Simulation summary

CsAuHgTe2 (Cmme) | PBEsol | V/N: 35.9 Å³ per atom
HfZrSe2Te2 (P-3m1, no. 164), +1% isotropic strain within the (0001) plane | rVV10 | V/N: 28.9 Å³ per atom
HfZrRu2Sb2 (P-4m2, no. 115) | rVV10 | V/N: 21.7 Å³ per atom
NaIrSeS (Cm, no. 8) | PET-OMAD-S (machine-learned potential) | V/N: 18.8 Å³ per atom
BaPtTe (P-6m2, no. 187) | PBEsol | V/N: 28.1 Å³ per atom
AgAu2Cu2 (C2/m) | r2SCAN+SOC | V/N: 15.1 Å³ per atom
Ag2GeSSe2 (Imm2, no. 44) | PBEsol | V/N: 23.7 Å³ per atom
TaNi5 (Cmmm, no. 65), -1.5% isotropic strain within the (001) plane | HSE06 | V/N: 11.3 Å³ per atom
MgCdZnTe3 (R3m, no. 160) | SevenNet-l3i5+D3(BJ) (machine-learned potential) | V/N: 32.0 Å³ per atom
Fr2GeCl4 (I4/mmm, no. 139) | HSE06 | V/N: 36.0 Å³ per atom
ScZrSiGeAs2 (Pmm2, no. 25) | HSE06 | V/N: 18.5 Å³ per atom
HgMg4STe4 (R3m, no. 160) | SOGGA | V/N: 31.0 Å³ per atom
WMoRuCu (Pmm2) | SG4 | V/N: 14.0 Å³ per atom
Cu2O (Pn-3m), +1.5% biaxial strain in the (111) plane | PET-MAD-S 1.6 (machine-learned potential) | V/N: 12.8 Å³ per atom; vs observed: unstrained Cu2O (Pn-3m): volume 12.97 Å³/atom (diffraction)
LaIBr2 (Cmc2_1, no. 36) | optB88-vdW | V/N: 34.6 Å³ per atom
FeSi (P63/mmc) | PBEsol | V/N: 14.9 Å³ per atom